Simulation summary

Calculations on neutral La on the Mg site (LaMg) in MgLa₇ intermetallic (No. 225) (Mg-rich case, periodic cell with 32 atoms) with r²SCAN+SOC yield a defect formation energy of 0.3 eV. Calculations on 1T-NbTe₂ (No. 164) with rVV10 yield a density of states within about 0.4 eV of the Fermi level of 0.647 states/eV per atom. Calculations on a sheet of SnGeBi4Se8 (Cm) (1 layer) with HSE06+D3(BJ) (remark: doubtful: it includes the strain energy of another functional's geometry) yield an energy of formation of -0.3 eV/atom. Calculations on Y-site Rh (RhY) in M-TaYO₄ (No. 15) (1 out of 4) with LDA yield a computed widest gap near the Fermi level of 1.184 eV and a computed gap between filled and empty levels of 1.184 eV. As measured, undoped TaYO4 (C2/c) has a band gap of 5.0 eV (transmittance). Calculations on a neutral Si vacancy (site 2 of 4) in Sr4Zn2AlSi5 (P-6m2) (36-atom cell, from the pure elements) with r2SCAN yield a defect formation energy of -0.3 eV. Calculations on the (10-10) surface plane of Fe₂Si (iron silicide) (No. 189) (film 11.1 angstroms in thickness) with HSE06 yield a net moment of 1.7 μB/atom. Calculations on Fe-site Cu (CuFe) in FeIr₃ intermetallic (No. 221) (1 out of 8) with WC yield a density of states within about 0.4 eV of the Fermi level of 1.272 states/eV per atom, a spin polarisation near the Fermi level of 20.68 %, a net spin moment of the cell of 18.31 μB and a largest spin moment on one atom of 2.444 μB. With HSE06, we obtain for a (110) film of Ti3Fe2Pd (about 8 Å thick (on the ordered crystal's own axes), with Co for the outermost Fe) a density of states within about 0.2 eV of the Fermi level of 0.396 states/eV per atom. With r2SCAN, we obtain for a (10-10)-cut slab of SrMgAg₂Ga₂ intermetallic (around 12 angstroms thick, outermost silver swapped out for mercury) (remark: doubtful) a density of states within about 0.2 eV of the Fermi level of 0.334 states/eV per atom. Calculations on the (110) surface plane of Ra₂LaOsO₆ (radium lanthanum osmium oxide) (No. 225) (film 6.1 angstroms in thickness) with PBEsol+SOC (remark: not the ground state) yield an ionization energy of 2.7 eV. Calculations on the (001) surface plane of PdAgF₄ (palladium silver fluoride) (No. 14) (film 11.2 angstroms in thickness) with HISS+SOC yield a computed smallest direct gap of 0.710 eV. Calculations on the PdLaGeP(100) surface (No. 129) (film 10.4 angstroms in thickness) with r2SCAN yield a work function of 3.7 eV.